Simulation summary

Task: estimate the HSE06+D3 result for IrAsO₂F₆ in #65.
Answer: average volume per atom 14.0 Å3/atom

Task: estimate the PBEsol result for Rb₂AgF₅ in #123 (under uniaxial strain of -0.5% in the [100] direction).
Answer: average volume per atom 19.6 Å3/atom

Q: What does PBEsol give for Pu₂Co in #189 ((0001) in-plane biaxial strain of +3.6%)?
A: The average volume per atom is 19.3 Å3/atom.

Task: estimate the PET-OMat-S (machine-learned potential) result for VTaGe in #139.
Answer: average volume per atom 16.5 Å3/atom

Task: estimate the HSE06 result for Ti₃VMoN₅ in #160.
Answer: average volume per atom 9.2 Å3/atom

Task: estimate the GAM result for Cs₂USe₄ in #139.
Answer: average volume per atom 40.4 Å3/atom

Task: estimate the PET-OMat-S (machine-learned potential) result for ZnPd₂Ag in #225.
Answer: average volume per atom 15.5 Å3/atom

Task: estimate the PET-OMat-S (machine-learned potential) result for LaCoSn₆ in #123 (P = 1 GPa).
Answer: average volume per atom 26.4 Å3/atom

Task: estimate the PBEsol result for Ba₂AlBi₅ in #107.
Answer: average volume per atom 32.0 Å3/atom

Task: estimate the PET-OMat-S (machine-learned potential) result for Ti₂WRu₃Si₃ in #38.
Answer: average volume per atom 14.3 Å3/atom

In experiments on WN (P-6m2), the volume is 10.23 Å³/atom (diffraction).
Task: estimate the PBEsol result for tungsten mononitride (WN) in #186.
Answer: average volume per atom 10.0 Å3/atom

Q: What does PBEsol give for KAu₂P in #122?
A: The average volume per atom is 29.9 Å3/atom.

Q: What does HSE06+D3 give for AlAsSiS in #156 ((0001) in-plane biaxial strain of -1%)?
A: The average volume per atom is 22.5 Å3/atom.

In the lab, CClN (Pmmn) at ambient pressure shows a volume of 21.63 Å³/atom (diffraction).
Task: estimate the r2SCAN+D3(BJ) result for CClN in #107 (P = 1.5 GPa).
Answer: average volume per atom 20.0 Å3/atom

Task: estimate the PBEsol result for SrNi₂Ga₂ in #139.
Answer: average volume per atom 17.6 Å3/atom

Task: estimate the PBEsol result for ZrMoSi₂C₄ in #156 (P3m1-type order, 30% pairs of dissimilar atoms).
Answer: average volume per atom 12.2 Å3/atom

Q: What does PBEsol give for PdNiSn2 in P4mm?
A: The average volume per atom is 17.5 Å3/atom.

Q: What does HSE06 give for In₄Al₃Sb₇ in #160 ((0001) in-plane biaxial strain of +1.5%)?
A: The average volume per atom is 33.3 Å3/atom.

Q: What does LDA give for Na₂TlNbO₄ in #121?
A: The average volume per atom is 15.5 Å3/atom.

Q: What does r2SCAN give for CsCl-type IrAl ((111) in-plane biaxial strain of +0.75%)?
A: The average volume per atom is 13.6 Å3/atom.

Task: estimate the HSE06 result for Sr₂Cu₂MgO₂Se₂ in #139.
Answer: average volume per atom 16.9 Å3/atom

Q: What does WC give for SrCd₂N₂ in #164?
A: The average volume per atom is 16.1 Å3/atom.

Task: estimate the PBEsol result for NbRu₂Al₆ in #69.
Answer: average volume per atom 14.6 Å3/atom

Q: What does PBEsol give for Sc₂VAsO₈ in #38 ((001) in-plane biaxial strain of +0.75%)?
A: The average volume per atom is 13.0 Å3/atom.

In experiments on ZnMoO4 (P-1), the volume is 14.27 Å³/atom (diffraction).
Task: estimate the r2SCAN result for zinc molybdate (ZnMoO₄) in #63.
Answer: average volume per atom 13.1 Å3/atom

As measured, PuZn2 (Fd-3m) has a volume of 19.47 Å³/atom (diffraction).
Q: What does HSE12 give for PuZn₂ in #227?
A: The average volume per atom is 19.5 Å3/atom.

Q: What does PET-OMAD-S (machine-learned potential) give for V₃PtB₄ in #47 ((001) in-plane biaxial strain of +3%)?
A: The average volume per atom is 9.6 Å3/atom.

Q: What does HSE06 give for MgTaIr₂ in #123?
A: The average volume per atom is 15.6 Å3/atom.

Q: What does PBEsol give for Mg₃Ga₂O₆ in #160?
A: The average volume per atom is 11.1 Å3/atom.

Task: estimate the mBEEF result for CrFeRhGe in #216.
Answer: average volume per atom 12.5 Å3/atom

Q: What does AM05 give for ordered Cd₀.₅Zn₀.₅Te in #38?
A: The average volume per atom is 27.2 Å3/atom.

Task: estimate the r2SCAN result for Co₂AlSi₂ in #164 ((0001) in-plane biaxial strain of -3%).
Answer: average volume per atom 11.5 Å3/atom